crystal  space group  system  theory  remark  highest zone-center phonon frequency [cm⁻¹]  observed
Rb₃NaH₄Po₄  Imm2  -  PET-MAD-S 1.6 (machine-learned potential)  without LO-TO splitting  4329  -
SrPt₃In₂  P6/mmm  -  DFT (r2SCAN)  without LO-TO splitting  213  -
Au₄GeBi₂S  I4/mmm  -  hybrid DFT (HSE06)  without LO-TO splitting  173  -
Y₂PtNi  P4/mmm  -  DFT-PBEsol  without LO-TO splitting  205  -
SrCa3Pb6Ga2  R3m  on the lattice of SrCa3Mg6Ga2  DFT-PBEsol  without LO-TO splitting  179  -
C  Fd-3m  -  r2SCAN+D3(BJ)-ATM  without LO-TO splitting  1328  highest zone-centre phonon 1332 cm⁻¹ (diamond, single crystal, Raman)
Li₂CrOCl₅  Cm  -  hybrid DFT (HSE06)  without LO-TO splitting  1107  -
epsilon-TiO  -  -0.8% (10-10) biaxial strain  GFN1-xTB (tight binding)  without LO-TO splitting  483  -
TaMo7  P4/mmm  -  PET-OMat-S (machine-learned potential)  without LO-TO splitting  249  -
rhombohedral Sb₂Te₃  R-3m  ε_[1-100] = +0.8%, uniaxial  r2SCAN+D3(BJ)  without LO-TO splitting  172  unstrained Sb2Te3 (R-3m): highest zone-centre phonon 166.4 cm⁻¹ (Raman)
YZr₂Rh₃  P4/mmm  -  DFT-PBEsol  without LO-TO splitting  196  -
Mn₂GaC  C2/m  -  DFT-PBEsol  doubtful: it relaxed to a cell whose proportions differ from the given one's by over 8%; without LO-TO splitting  663  -